DFT results

Within PBE+U, scheelite-type barium molybdate is found to have a unit cell dimension a of 5.666 Å and a lattice parameter c of 12.909 Å. As measured, BaMoO4 (I41/a) has a = 5.585, c = 12.829 Å (298 K, diffraction).